DFT results

With optB86b-vdW, we obtain for a (110) slab of TaYN2O [No. 26] (slab thickness = 9.4 Å) a theoretical band gap Eg of 2.5 eV. When bulk TaYN2O (alloy, Pnma) is measured, the band gap is 2.1 eV (diffuse reflectance).
Calculations on the Pt-Cu compound Pt5Cu [No. 12] with HSEsol yield a theoretical band gap Eg of 0.0 eV.
Calculations on a (101) slab of Ta-Ru compound Ta2Ru [No. 123] (slab thickness = 12.1 Å) with HSE06 yield a theoretical band gap Eg of 0.0 eV.
Calculations on a (11-20) slab of Sr-Mg-Rh compound SrMg2Rh [No. 160] (slab thickness = 11.5 Å) with HSE06 yield a theoretical band gap Eg of 0.0 eV.
With GLLB-SC, we obtain for CaMgN12 (calcium magnesium nitride) [No. 22] a theoretical band gap Eg of 5.2 eV.
With HSE06, we obtain for a (001) slab of Cs2PdH2 (cesium palladium hydride) [No. 58] (slab thickness = 13.6 Å) a theoretical band gap Eg of 2.2 eV.
With HISS+SOC, we obtain for the Ba-Rh-Zn compound BaRh2Zn [No. 166] a theoretical band gap Eg of 0.0 eV.
Calculations on a (010) slab of WTi2VC4 (tungsten titanium vanadium carbide) [No. 12] (slab thickness = 6.0 Å) with r2SCAN yield a theoretical band gap Eg of 0.0 eV.
Calculations on the (010) surface of Ga3Al2NP4 [Cm] (7.5 Å film) with r2SCAN yield a theoretical band gap Eg of 1.8 eV.
With r2SCAN, we obtain for a (100) slab of Ca2SrBaSb2O [No. 107] (slab thickness = 12.0 Å) a theoretical band gap Eg of 0.0 eV.
With HSE06, we obtain for MgMnNi2N (magnesium manganese nickel nitride) [No. 123] a theoretical band gap Eg of 0.0 eV.
Calculations on Zr3TaW8 [P3m1] with HISS yield a theoretical band gap Eg of 0.0 eV.
With HSE06, we obtain for a thin film exposing the (110) face of Ca-Pd-Bi compound CaPdBi (around 7 angstroms thick, outermost calcium swapped out for yttrium) a theoretical band gap Eg of 0.0 eV.
Calculations on a thin film exposing the (100) face of SrPt2ZnGe (strontium platinum zinc germanide) (thickness: approx. 9 Å, indexing: ordered cell, substitution: Ir for outermost Pt) with HSE06 yield a theoretical band gap Eg of 0.0 eV.
With HSE06, we obtain for the (010) surface of Ca2N2I [C2/c] (6.1 Å film) a theoretical band gap Eg of 0.0 eV.
With LDA, we obtain for an isolated sheet of HfSn2SiO6 [No. 146] (4-layer-thick film) a theoretical band gap Eg of 2.0 eV.
With PBEsol, we obtain for a (100) slab of MnMg4STe4 [No. 82] (slab thickness = 4.9 Å) a theoretical band gap Eg of 1.1 eV.
Calculations on a (100) film of TlHBr2 (about 7 Å thick (on the ordered crystal's own axes)) with HISS+SOC yield a theoretical band gap Eg of 3.6 eV.
With HSEsol, we obtain for a (100) slab of ZrTi3Ge2 (zirconium titanium germanide) [No. 107] (slab thickness = 7.4 Å) a theoretical band gap Eg of 0.0 eV.
With HSEsol, we obtain for a (010) slab of Co-Pt-Ni compound Co2PtNi3 [No. 38] (slab thickness = 7.7 Å) a theoretical band gap Eg of 0.0 eV.
Calculations on stannite copper cadmium germanium selenide [No. 121] with r2SCAN yield a theoretical band gap Eg of 0.2 eV. When Cu2CdGeSe4 (I-42m) is measured, the band gap is 1.2 eV (tetragonal stannite, single crystal, 300 K, optical absorption).
Calculations on the (100) surface of Ru2Ir3Co2 [C2/m] (4.3 Å film) with HSE06 yield a theoretical band gap Eg of 0.0 eV.
Calculations on the (110) surface of Y4ScAu5 [P4/mmm] (4.9 Å film) with r2SCAN yield a theoretical band gap Eg of 0.0 eV.
Calculations on a (10-10) slab of Sc-Ru-Ga compound Sc6RuGa2 [No. 189] (slab thickness = 6.6 Å) with LDA yield a theoretical band gap Eg of 0.0 eV.
Calculations on a (11-20) slab of Hg3Zn2Te5 (mercury zinc telluride) [No. 160] (slab thickness = 4.5 Å) with HISS yield a theoretical band gap Eg of 2.6 eV.
Calculations on SrSeO3 [P21/m] with HSE06 yield a theoretical band gap Eg of 5.1 eV.
Calculations on the (110) surface of ScPd6Ga2 [C2/m] (7.7 Å film) with HISS yield a theoretical band gap Eg of 0.0 eV.
Calculations on the La-Y-Pt-Ni compound LaYPt4Ni6 [No. 71] with HSE06 yield a theoretical band gap Eg of 0.0 eV.
Calculations on a (101) slab of Hf-Ru-Sn compound Hf4Ru5Sn [No. 123] (slab thickness = 9.5 Å) with HISS yield a theoretical band gap Eg of 0.0 eV.
Calculations on In4TeSe2S [No. 10] with evGW0@r²SCAN yield a theoretical band gap Eg of 1.5 eV.
Calculations on the (001) surface of NbW6Mo5 [Immm] (6.7 Å film) with BEEF-vdW yield a theoretical band gap Eg of 0.0 eV.
With r²SCAN+SOC, we obtain for a (11-20) slab of InCdSbS [No. 160] (slab thickness = 6.6 Å) a theoretical band gap Eg of 1.4 eV.